DFT results

Calculations on ScAgTe2 (R3m) with RPA@r2SCAN yield a formation energy from the elements of -0.9 eV atom⁻¹. With HISS, we obtain for hexagonal TiAl2 (No. 180) (at the lattice parameters of TiSi2) a lowest ω_opt(Γ) (< 0 if imaginary) of -156.5 1/cm. With HSE06, we obtain for cubic Nb3Fe (No. 225) a theoretical VBM–CBM gap of 0.0 eV. With r2SCAN, we obtain for orthorhombic Zr2TiPt3GeSi2 (No. 44) (+1.5% shear deformation between [010] and [001]) a lowest ω_opt(Γ) (< 0 if imaginary) of 95.40 1/cm, an average electronic part of the relative permittivity of 15.82 and a directionally averaged long-wavelength refractive index of 3.978. With optB88-vdW, we obtain for Tl2CdZnF6 (P4/mmm) a lowest ω_opt(Γ) (< 0 if imaginary) of -27.00 1/cm. Calculations on orthorhombic La4O4TeS (No. 65) ((100)-plane biaxial strain: -0.8%) with B3PW91 yield a theoretical Eg (direct) of 3.797 eV. Measurements on NaCl (Fm-3m) find a volume of 22.43 Å³/atom (diffraction). With OFR2, we obtain for NaCl (P63/mmc) a cell volume per atom of 26 Å^3/atom. Calculations on tetragonal Cu2AuZn3 (No. 123) with PET-OMAD-S (machine-learned potential) (remark: doubtful: it relaxed to a cell whose proportions differ from the given one's by over 8%) yield a formation energy from the elements of -0.1 eV atom⁻¹. Measurements on Zn (P63/mmc) find a plasma energy of 10.01 eV. With optB88-vdW, we obtain for monoclinic Zn (zinc) (No. 12) a near-Fermi-level density of states (DOS, window half-width ≈ 0.2 eV) of 0.198 states/eV per atom, an average electron speed at the Fermi level of 12.82 10⁵ m/s, a polarization-averaged intraband plasma energy of 8.707 eV and a direction-averaged resistivity scaling figure of merit (ρ0λ) of 9.818 10⁻¹⁶ Ω m². Calculations on cubic AgSn2 (No. 225) ((111)-plane biaxial strain: -1.6%) with r2SCAN yield a lowest ω_opt(Γ) (< 0 if imaginary) of 72.00 1/cm. With HSE06, we obtain for Fr2AsOCl4F (I4mm) (-0.8% uniaxial strain along [001]) (remark: without LO-TO splitting) a maximum zone-center phonon frequency (no LO-TO splitting) of 870 1/cm. As measured, unstrained ZrO2 (tetragonal, P42/nmc) has a highest zone-centre phonon of 648 cm⁻¹ (powder, Raman spectroscopy). Calculations on t-zirconia (+1.5% shear deformation between [100] and [001]) with r2SCAN (remark: without LO-TO splitting) yield a maximum zone-center phonon frequency (no LO-TO splitting) of 647 1/cm. With PBEsol, we obtain for Ta5Rh (P4/mmm) (+2% biaxial strain in the (001) plane) (remark: without LO-TO splitting) a maximum zone-center phonon frequency (no LO-TO splitting) of 185 1/cm. Calculations on monoclinic MoWTi2Si2Ge6 (No. 5) with PBEsol yield a near-Fermi-level density of states (DOS, window half-width ≈ 0.4 eV) of 0.445 states/eV per atom, a GH of 95.97 GPa, an E_Hill of 239.3 GPa, a maximum zone-centre phonon frequency ω_max of the modelled cell of 357.1 1/cm, a mixing enthalpy with respect to C2 WTiSiGe3 and C2 MoTiSiGe3 of -0.281 meV per atom and a Hill-averaged Poisson ratio of 0.247. Calculations on MgHg2Zn3S6 (Cm) with r2SCAN+rVV10 yield an average electron effective mass of 0.17 m_e. With EAM (force field), we obtain for orthorhombic Ni5Al3 (No. 65) (+2% biaxial strain in (100), no Poisson relaxation) (remark: without LO-TO splitting) a maximum zone-center phonon frequency (no LO-TO splitting) of 384 1/cm. With WC, we obtain for tetragonal NbZrAg (No. 107) (at the lattice parameters of HfZrAg) a near-Fermi-level density of states (DOS, window half-width ≈ 0.2 eV) of 1.486 states/eV per atom and an average electron speed at the Fermi level of 2.415 10⁵ m/s. Calculations on tetragonal Ga5P4As (No. 119) with PBEsol (remark: without LO-TO splitting) yield a maximum zone-center phonon frequency (no LO-TO splitting) of 378 1/cm. With WC, we obtain for tetragonal TaTiSi2As2 (No. 99) a near-Fermi-level density of states (DOS, window half-width ≈ 0.2 eV) of 0.270 states/eV per atom. With PBEsol+D3, we obtain for cubic Cs2SrCdCl6 (No. 225) ((110)-plane biaxial strain: +1.6%) a strain-induced change in total energy of 2.603 meV per atom and a mean in-plane stress (negative in compression) of 0.821 GPa. Calculations on orthorhombic GaAl3P3N (No. 25) with PET-OMAD-S (machine-learned potential) yield a GH of 49.35 GPa, an E_Hill of 127.0 GPa, a Hill-averaged Poisson ratio of 0.286, a theoretical Vickers hardness (Hv, empirical model) of 7.451 GPa, a vL (polycrystal) of 7.296 km s⁻¹ and a polycrystalline transverse sound velocity of 3.992 km s⁻¹. Calculations on LiCa2SbO (P4/mmm) with r2SCAN50 yield a theoretical VBM–CBM gap of 3.1 eV. With r2SCAN+D3(BJ), we obtain for triclinic Si3GeS8 (No. 1) a D_calc of 2.465 g/cc, a mean NN distance of 2.137 Å, an a of 5.874 Å, a unit cell dimension b of 6.179 Å, a lattice constant c of 7.886 Å and an avg. distance from Si to its 4 NNs of 2.134 Å. Calculations on monoclinic PbSn2ZnSe3S (No. 8) with r2SCAN yield an average electron effective mass of 0.40 m_e. Calculations on IrCu2Al3 (Cmmm) with PET-OMat-S (machine-learned potential) yield a bulk elastic modulus of 148 GPa. With r2SCAN, we obtain for NbTa2MoB4 (Amm2) a bulk resistivity at room temperature of 14 micro-ohm cm. With MACE-MPA-0+D3(BJ) (machine-learned potential), we obtain for trigonal MgZn5Te6 (No. 156) (remark: without LO-TO splitting) a maximum zone-center phonon frequency (no LO-TO splitting) of 271 1/cm. With PBEsol, we obtain for delta-AuSn (P63/mmc) (+1% uniaxial strain along [0001]) a near-Fermi-level density of states (DOS, window half-width ≈ 0.2 eV) of 0.331 states/eV per atom, an average electron speed at the Fermi level of 11.52 10⁵ m/s, a strain-induced change in total energy of 0.988 meV per atom and a uniaxial stress (tension positive) of 1.306 GPa. Calculations on rhombohedral BiFeB2O6 (No. 148) with r2SCAN-L (remark: not the ground state) yield a net magnetic moment μ of 0.5 μB per atom. With MACE-MPA-0 (machine-learned potential), we obtain for orthorhombic VRu3 (No. 25) (remark: without LO-TO splitting) a maximum zone-center phonon frequency (no LO-TO splitting) of 195 1/cm. With r2SCAN, we obtain for orthorhombic Ta3Pb (No. 63) a near-Fermi-level density of states (DOS, window half-width ≈ 0.2 eV) of 0.539 states/eV per atom. Calculations on cubic Au3SbSe4 (No. 215) with LDA yield a near-Fermi-level density of states (DOS, window half-width ≈ 0.2 eV) of 0.610 states/eV per atom.